gamma-Si3N4 [Fd-3m]
functional: SevenNet-l3i5+D3(BJ) (machine-learned potential)
energy per atom referenced to the P63/m structure: 81.79 meV atom⁻¹

C14 HfAl2 [P63/mmc], +3% biaxial strain in the (0001) plane, other dimensions held
functional: AM05
remark: doubtful: the average over energy may be far from the value at the Fermi level itself, and can even change the other way
mean density of states in a window of roughly ±0.4 eV centred on EF: 0.412 states/eV per atom

BiSe [Fm3̄m, no. 225]
functional: GGA-PBEsol
mean density of states in a window of roughly ±0.2 eV centred on EF: 0.705 states/eV per atom
mean carrier speed at the Fermi energy: 9.943 10⁵ m/s

B2 WMo [Pm-3m]
functional: DFT-LDA
mean density of states in a window of roughly ±0.2 eV centred on EF: 0.533 states/eV per atom

SrAl₄ [I4/mmm, no. 139], +3% uniaxial strain along [001]
functional: PBE+D3(BJ)
mean atomic volume: 21.9 Å³ per atom

Zr₃Ni₂Zn [Fd3̄m, no. 227]
functional: GGA-PBE
highest spin magnetic moment among all atomic sites: 0.000 Bohr magnetons

ordered In₀.₅Sc₀.₅N [P4/mmm, no. 123], on the lattice of YScN2
functional: HSE03
calculated energy gap: 0.85 eV

AlBN₂ [P3m1, no. 156], at 8 GPa
functional: mBJ
orientationally averaged effective hole mass (harmonic average): 0.901 m0

ScPb2TaO6 [C2/m]
functional: PET-OMat-S (machine-learned potential)
mean atomic volume: 13.7 Å³ per atom

WMoO6 [P4mm], +1% biaxial strain in the (001) plane
functional: PET-OMAD-S (machine-learned potential)
strain-induced change in total energy: 3.465 meV atom⁻¹
⟨σ∥⟩ (tension positive): 4.018 GPa

AuAg3In2 [P-6m2], +3.6% biaxial strain in the (0001) plane
functional: MACE-MPA-0 (machine-learned potential)
mean atomic volume: 20.7 Å³ per atom

WO₂F₂ [Pmc2₁, no. 26], +1% biaxial strain in the (100) plane
functional: rev-vdW-DF2
strain perpendicular to the (100) plane: -0.260 %

InAlNSb [P-4m2]
functional: MACE-MPA-0 (machine-learned potential)
remark: without LO-TO splitting
highest-frequency Γ mode without LO–TO splitting: 495 cm⁻¹

CuTaO₃ [R3̄c, no. 167]
functional: DFT-LDA
orientationally averaged effective hole mass (harmonic average): 2.547 m0

CaGdPtSi3 [Fmmm]
functional: PBE+U
net spin moment: 0.00 μ_B/atom

tetragonal perovskite RbTaO₃ [P4mm, no. 99]
functional: GGA-PBE
Voigt–Reuss–Hill shear modulus: 65.26 GPa
E_Hill: 156.5 GPa
energy per atom referenced to the Amm2 structure: -0.60 meV atom⁻¹
Poisson's ratio (Voigt–Reuss–Hill average): 0.199
vL (polycrystal): 4.799 km s⁻¹

Fe₂PtPd [Pmm2, no. 25], spins ferromagnetic
functional: GGA-PBEsol
net spin moment: 1.59 μ_B/atom

Hg₃SeTe₂ [P3m1, no. 156]
functional: GGA-PBE
mass per unit volume: 7.435 g cm⁻³
mean NN distance: 2.796 Å
lattice parameter a: 4.621 Å
c: 11.30 Å
mean distance between the mercury site and the 4 closest atoms: 2.830 Å

sphalerite ZnTe
functional: GW (G0W0@LDA)
calculated energy gap: 2.06 eV
measured: band gap = 2.39 eV (2 K)

AlB₃N₄ [Imm2, no. 44], at 3 GPa
functional: PBE+D3(BJ)
remark: doubtful
effective mass of electrons: 0.80 m0

Ti₂NiSn [Ama2, no. 40]
functional: GGA-PBEsol
remark: doubtful: it includes the strain energy of another functional's geometry
formation energy: -0.30 eV per atom

AgPO₃ [R3m, no. 160]
functional: GGA-PBEsol
effective mass of electrons: 0.42 m0

Pb2OS [P-4m2]
functional: DFT-LDA
lowest optical phonon frequency at Γ (imaginary shown as negative): -122.5 cm⁻¹

palladosilicide (Pd₂Si), at 2.5 GPa
functional: GGA-PBEsol
lowest optical phonon frequency at Γ (imaginary shown as negative): 53.08 cm⁻¹